crystal	symmetry	case	theory	remark	work function Φ [eV]	experiment
fluorite-type PtGa2	Fm-3m	(110) surface, 6.3 Å film	GGA-PBEsol	-	4.66	-
MnPS3	C2/m	sheet, 1 layer	DFT-LDA	not the ground state	5.32	MnPS3 (layered MPS3 structure, C2/m): work function 5.45 eV (few layers, 13 layers, (001) face, ARPES secondary electron cutoff)